{"formula": "rock-salt ZnO", "sg": "Fm-3m", "xc": "r2SCAN+D3(BJ)", "calculated E_g (direct) [eV]": 2.988, "experiment": "ZnO (P63mc): band gap 3.37 eV (powder, 10 K, photoluminescence)"}
{"formula": "ordered Cs2SiAs1.5P0.5", "sg": "#8", "xc": "HSE06@PBE", "calculated energy band gap [eV]": 1.8}
{"formula": "GeBi2Te4", "sg": "R3m", "case": "sheet, 1 layer", "xc": "r2SCAN+rVV10", "remark": "doubtful", "electron affinity (EA) [eV]": 5.0}
{"formula": "ordered W0.5Mo0.5S1.5Se0.5", "sg": "#156", "case": "P atom occupying a S lattice site (site 3 of 3), P doping level: 16.7%", "xc": "r2SCAN meta-GGA", "remark": "doubtful", "total spin magnetic moment of the cell [μ_B]": 0.329, "largest local magnetic moment (spin contribution) [μ_B]": 0.118}
{"formula": "I-Cu2WS4", "sg": "I-42m", "case": "sheet, 2 layers", "xc": "PBE+D3(BJ)", "electron effective mass [m₀]": 0.77}
{"formula": "platinum ditelluride(10-10) surface", "sg": "#164", "case": "7.0 Å thick", "xc": "AM05", "workfunction [eV]": 4.8, "experiment": "PtTe2 (1T, P-3m1): work function 4.65 eV (single crystal, (001) face, ultraviolet photoelectron spectroscopy)"}
{"formula": "zinc-blende gallium(III) antimonide", "sg": "#216", "case": "neutral vacancy on the Sb sublattice, 32 atoms per supercell", "xc": "DFT (PBEsol)", "mean radial displacement of the defect's first coordination shell (positive outward) [angstrom]": -0.710, "maximum host-atom displacement [angstrom]": 0.710}
{"formula": "LaAlRu", "sg": "#74", "case": "neutral Al on the Ru site, (001) biaxial strain ε = +2.25% (indexed on the ordered crystal's axes), 24 atoms per cell, elemental reference states", "xc": "revPBE", "remark": "doubtful: it includes the strain energy of another functional's geometry", "ΔE_f [eV]": 0.6}
{"formula": "Cd2ZnTe3", "sg": "#156", "case": "neutral vacancy on the Cd sublattice (site 2 of 2), 24 atoms per supercell", "xc": "DFT (PBE)", "mean radial displacement of the defect's first coordination shell (positive outward) [angstrom]": -0.234, "maximum host-atom displacement [angstrom]": 0.242}
{"formula": "Al4P2SbAs", "sg": "Pm", "xc": "DFT (PBE)", "calculated energy band gap [eV]": 0.5}
{"formula": "HfNbVTiO8", "sg": "Pmmm", "xc": "MACE-MPA-0 (machine-learned potential)", "isotropic shear modulus μ (Hill approximation) [GPa]": 87.76, "VRH Young's modulus [GPa]": 228.5, "frequency of the highest optical mode at Γ in the computed cell [cm^-1]": 735.4}
{"formula": "Ga2AlN3(010) surface", "sg": "#44", "case": "4.7 Å thick", "xc": "DFT (PBEsol)", "mean NN distance [angstrom]": 1.856, "separation of the film's two opposite outermost atomic planes [angstrom]": 3.143, "shortest interatomic distance [angstrom]": 1.841}
{"formula": "Ir2NiSi6", "sg": "#12", "xc": "RPBE", "average DOS within approximately ±0.4 eV of the Fermi level [states/eV per atom]": 0.262}
{"formula": "Ti2CuAl", "sg": "Pmmm", "xc": "EAM (force field)", "remark": "doubtful: it relaxed to a cell whose proportions differ from the given one's by over 8%; without LO-TO splitting", "ω_max(Γ) [cm^-1]": 297}
{"formula": "ordered In0.5Ga0.5Se0.75Te0.25", "sg": "#156", "case": "Ge atom occupying a Ga lattice site (site 1 of 2), ε_biaxial = -3%, strain plane (0001) in the ordered-cell basis, Ge doping level 12.5%", "xc": "r2SCAN meta-GGA", "remark": "doubtful: the moment doesn't fit the electron count, so bands are partly filled on this k-mesh", "total spin magnetic moment of the cell [μ_B]": 0.567, "largest local magnetic moment (spin contribution) [μ_B]": 0.084}
{"formula": "MoSeTe", "sg": "#160", "case": "free-standing 2D crystal, 4-layer", "xc": "rVV10", "remark": "doubtful", "workfunction [eV]": 5.5}
{"formula": "Pd3Sb4", "sg": "#12", "xc": "SevenNet-0 (machine-learned potential)", "E_form [eV per atom]": -0.4}
{"formula": "Ti2CuAl3", "sg": "Cm", "case": "Zn substituting for Al (next to 4 Al, 2 Cu and 6 Ti), 5.56% Zn", "xc": "DFT (PBE)", "average DOS within approximately ±0.4 eV of the Fermi level [states/eV per atom]": 0.743}
{"formula": "rock-salt LuBi", "sg": "Fm-3m", "case": "(001) surface, 12.4 Å film", "xc": "PET-OMAD-S (machine-learned potential)", "surface formation energy [J m-2]": 0.3}
{"formula": "ordered Ga0.5Al0.5N(11-20) surface", "sg": "#156", "case": "9.5 Å thick", "xc": "HSE06@PBE", "calculated energy band gap [eV]": 3.5}
{"formula": "FeNbTe3", "sg": "#11", "xc": "PBE+D3(BJ)", "volume per atom [A^3/atom]": 24}
{"formula": "NiCu4", "sg": "R-3m", "case": "(10-11) surface, 8.6 Å film", "xc": "DFT (PBEsol)", "average DOS within approximately ±0.2 eV of the Fermi level [states/eV per atom]": 0.545}
{"formula": "Ga2O3", "case": "(100) film, about 12 Å thick, with Al for the outermost Ga", "xc": "DFT (PBEsol)", "E_vac − E_VBM [eV]": 6.8}
{"formula": "BaAgAs(11-20) surface", "sg": "#194", "case": "6.8 Å thick", "xc": "r2SCAN meta-GGA", "surface formation energy [J m-2]": 0.8}